DFT results

According to VASP (HSE06 single points, Freysoldt), lone Nb in HfO2, 5 nm on 4.4 nm of SiO2 (remark: a lower limit) has a log10 of the retention time in seconds of 14.
At the r2SCAN meta-GGA level, Ba2PdPt2 (Cmce) shows a formation enthalpy of -0.83 eV per atom.
According to DFT (PBE), the Si–S–Si dimer capped by H2P– on the left and –OH on the right has a strain plus steric repulsion energy of 0.48 eV per dimer.
At the HSE06+D3 level, CuI (P4/nmm) shows a formation enthalpy of -0.26 eV per atom. As measured, CuI (F-43m) has a formation enthalpy of -67.8 kJ/mol (298.15 K).
At the r2SCAN meta-GGA level, Th16As2O29 (I-42m) shows an atomic volume of 16.0 Å³ per atom.
At the r2SCAN meta-GGA level, Hg3Te2(11-22) (P-3m1) shows an ionization energy of 5.33 eV.
According to r2SCAN meta-GGA, LaTbNi2Si4 (Amm2) has a density ρ of 6.37 g/cm³, an E_hull (compound itself excluded from the hull) of 60 meV/atom and a density of states at the Fermi level of 0.48 per eV per atom.
At the r2SCAN+rVV10 level, perovskite strontium hafnium sulfide(010) shows an E_surf of 0.83 J m-2.
At the r2SCAN meta-GGA level, C11b Zr2Pd shows an atomic volume of 20.0 Å³ per atom. In experiments on Zr2Pd (I4/mmm), the volume is 19.87 Å³/atom (diffraction).
At the r2SCAN meta-GGA level, AcRhSi3(110) (I4mm) shows a work function of 3.75 eV.
According to VASP (PBEsol with hybrid band edges), Nb-doped MoS2 (10^20.7 cm⁻³) grown at 700 °C with an anion share of 0.7 has a log₁₀ of the hole density in cm⁻³ of 20.70, an acceptor transition level relative to the VBM of 0.177 eV and a solute supersaturation Δμ of 0.392 eV.
At the r2SCAN+rVV10 level, ordered Ba0.5Ca0.5 (Pm-3m) shows an atomic volume of 53.4 Å³ per atom.
At the r2SCAN meta-GGA level, Pb3Te4 (R-3m) shows a density ρ of 7.76 g/cm³, a cohesive energy per atom of 2.80 eV per atom and a density of states at the Fermi level of 0.854 per eV per atom.
At the VASP (PBEsol with hybrid band edges) level, ZnSe–ZnTe alloy (50% ZnTe) doped with Li to 10^16 cm⁻³ and grown at 800 °C at anion share 0.5 shows a log₁₀ of the hole density in cm⁻³ of 15.92, a log10(compensating charge concentration [cm^-3]) of 15.12, a solid solubility as log10(atoms/cm³) of 20.52 and a solute supersaturation Δμ of -0.911 eV.
At the r2SCAN+rVV10 level, KAcSbH (P4/nmm) shows a density ρ of 5.25 g/cm³, an E_hull (compound itself excluded from the hull) of 153 meV/atom and a cohesive energy per atom of 3.24 eV per atom.
According to r2SCAN meta-GGA, LiVO3·H2O (P21) has a density ρ of 2.64 g/cm³, an E_hull (compound itself excluded from the hull) of 32 meV/atom and a cohesive energy per atom of 4.73 eV per atom.